First-principles data

VNi (#221) was studied in HSE06 hybrid DFT (remark: doubtful: it includes the strain energy of another functional's geometry), where its E_f equals -0.21 eV atom⁻¹.
Within mBEEF, AgNi8In3 (R3m) is found to have a near-Fermi-level density of states (DOS, window half-width ≈ 0.4 eV) of 1.023 states/eV per atom.
ordered Cd₀.₁₂₅Hg₀.₈₇₅S₀.₇₅Se₀.₂₅ (#156) was studied in MACE-MPA-0 (machine-learned potential), where its E_f equals -0.22 eV atom⁻¹.
Within DFT (PBEsol), La₂CuN₃ (#71) is found to have a transverse wave speed c_T in a polycrystalline solid of 3.159 km/s and a θ_D^el of 429.1 K.
Within OFR2, Na₄GaBr₅ (#12) (remark: doubtful: it includes the strain energy of another functional's geometry) is found to have an E_f of -1.53 eV atom⁻¹.
TaNbW2 (Fm-3m) was studied in vdW-DF2, where its near-Fermi-level density of states (DOS, window half-width ≈ 0.2 eV) equals 0.786 states/eV per atom and its ⟨v_F⟩ equals 6.396 10⁵ m/s.
Within HSE06 hybrid DFT, CoNi₃ (#139) (cell parameters taken from PtNi₃) (remark: doubtful: the cell isn't fully relaxed) is found to have a calculated E_gap of 0.00 eV.
Within PBEsol+SOC, Mg2Sc2Li (I4/mmm) is found to have a calculated E_gap of 0.00 eV.
In₃Ga₃PAs₅ (#146) (-1% uniaxial strain parallel to [0001]) was studied in DFT (PBEsol), where its energy relative to the unstrained structure equals 0.998 meV atom⁻¹ and its uniaxial tensile stress (negative in compression) equals -1.248 GPa.
Within HSE06 hybrid DFT, ordered PbHg₁.₅Zn₀.₅S₃ (#156) is found to have a calculated E_gap of 1.37 eV.
Within HSE06 hybrid DFT, ordered Sc₀.₄In₀.₂Ga₀.₄N (#2) is found to have a calculated E_gap of 2.98 eV.
TiSi₃VC₅ (#156) (cell parameters taken from TiSi₃TaC₅) was studied in DFT (PBEsol), where its near-Fermi-level density of states (DOS, window half-width ≈ 0.2 eV) equals 0.338 states/eV per atom, its near-E_F spin polarization equals -5.89 % and its maximum site-projected spin moment equals 0.165 Bohr magnetons.
MnAlB (#65) was studied in HSE06 hybrid DFT, where its E_f equals 0.15 eV atom⁻¹.
ordered Cs₀.₂₅Rb₀.₂₅K₀.₅SrBi (#107) ((001) biaxial strain, ε = +0.8%) was studied in GLLB-SC, where its harmonic average of the effective mass of holes over crystal directions equals 0.989 mₑ.
As measured, unstrained SiO2 (P3221) has a volume of 12.54 Å³/atom (diffraction). Within MACE-MPA-0 (machine-learned potential), SiO2 (P6322) (-2% uniaxial strain along [1-100]) is found to have a volume per atom of 15.5 Å³/atom.
Within HSE06+D3(BJ), C₁₀H₈I₂F₂N₂Pt (#2) (under an applied pressure of 0.5 GPa) (remark: doubtful) is found to have a harmonic average of the effective mass of holes over crystal directions of 2.121 mₑ.
Within r²SCAN+SOC, ordered NaGaGe₀.₅Sn₀.₅ (#187) is found to have a volume per atom of 21.0 Å³/atom.
Pd₂Al (#140) was studied in PBEsol+SOC (remark: doubtful: it includes the strain energy of another functional's geometry), where its E_f equals -0.67 eV atom⁻¹.
Within DFT (PBEsol), LaHgPb (P63mc) is found to have an elastic constant C33 of 68.75 GPa, an elastic constant C44 of 30.98 GPa, a VRH Poisson's ratio of 0.325, a polycrystalline P-wave velocity of 2.777 km/s, a transverse wave speed c_T in a polycrystalline solid of 1.415 km/s and a θ_D^el of 155.7 K.
C₈H₇ClO₂Ru (#2) ((001) biaxial strain, ε = +3%) was studied in r²SCAN+D3(BJ) (remark: doubtful), where its electron band mass equals 2.97 mₑ.
Within HSE06 hybrid DFT, U2RhCd8 (P4/mmm) is found to have a near-Fermi-level density of states (DOS, window half-width ≈ 0.4 eV) of 0.489 states/eV per atom.
Experimentally, ZnSiP2 (I-42d) has an electron mass of 0.11 m_e. chalcopyrite ZnSiP2 (I-42d) was studied in GLLB-SC, where its electron band mass equals 0.38 mₑ.
ReCl₆ (#162) ((0001) biaxial strain, ε = +1%) was studied in rev-vdW-DF2, where its calculated E_gap equals 0.00 eV.
Within DFT-LDA, Ru₇Ga₃ (#12) is found to have a near-Fermi-level density of states (DOS, window half-width ≈ 0.2 eV) of 0.843 states/eV per atom.